Computed values

At the r²SCAN+rVV10 level, Mo2Rb3I3Br6 [Cm, no. 8] shows a theoretical density of 4.50 g/cm3, a formation energy ΔEcp relative to the most competing phases of 37 meV/atom and a cohesive energy of 3.16 eV per atom.
According to hybrid DFT (HSE06), vacancy-ordered double perovskite HfRb2Cl6 [Fm-3m, no. 225] has a theoretical Eg of 5.41 eV.
According to HSE06+D3, CdRaSiTe4 [I222, no. 23] has a formation energy from the elements of -0.75 eV per atom.
Experiment gives PtCOCl2 (P42/m) a volume of 22.04 Å³/atom (diffraction). At the r²SCAN+D4 level, PtCOCl2 [P42/m] shows an atomic volume of 21.6 Å^3/atom.